1. Sn₄SeS₇ (P3m1): r2SCAN+D3(BJ) hole mass (harmonic mean over directions) 1.484 m_e, highest zone-centre vibration of the computed cell 338.0 cm⁻¹, energy of mixing from SnS2 and SnSe2 in the P-3m1 structure 3.272 meV/atom
2. LiAgCo₂O₄ (C2/m): PBEsol (remark: doubtful) hole mass (harmonic mean over directions) 3.986 m_e
3. orthorhombic GeS: LDA hole mass (harmonic mean over directions) 0.326 m_e; vs experimental value: hole mass = 2.44 m_e (orthorhombic layered, along c, 77 K, ARPES)
4. AgHf₂N₃ (R-3m): PBEsol (remark: doubtful) hole mass (harmonic mean over directions) 1.713 m_e
5. NaBiSSe (R3m): r2SCAN+D4 (remark: doubtful) hole mass (harmonic mean over directions) 0.772 m_e
6. TaNbO5 (P-1): WC hole mass (harmonic mean over directions) 3.972 m_e
7. KNaAlGaTe4 (I222): PBE hole mass (harmonic mean over directions) 0.568 m_e
8. Bi₂InSbTe₆ (Pm): RPBE+D3 (remark: doubtful: the gap is so narrow that the bands may be inverted) hole mass (harmonic mean over directions) 0.221 m_e
9. ScInN₂ (C2/m): PBE (remark: doubtful) hole mass (harmonic mean over directions) 0.616 m_e
10. 6R-PbI2 (R-3m), sheet, 2 layers: LDA hole mass (harmonic mean over directions) 1.662 m_e
11. Cs₆ZnSe₄ (P6₃mc): PBE hole mass (harmonic mean over directions) 1.728 m_e
12. WMoTe₄ (Pmma), freestanding sheet, 1 layer: LDA (VWN) hole mass (harmonic mean over directions) 0.550 m_e
13. BiSb₃Se₂Te₄ (Pm), freestanding sheet, 1 layer: PBEsol+D3 (remark: doubtful) hole mass (harmonic mean over directions) 0.234 m_e
14. Bi4S3Se3 (C2/m): PBE+D3 hole mass (harmonic mean over directions) 0.168 m_e
15. MgCdZn₄O₆ (Cm): LDA hole mass (harmonic mean over directions) 0.442 m_e, energy of mixing from MgZn2O3 and CdZn2O3 in the Cmc21 structure 7.643 meV/atom
16. LaY₅Nb₂O₁₄ (C2/m): r²SCAN hole mass (harmonic mean over directions) 1.995 m_e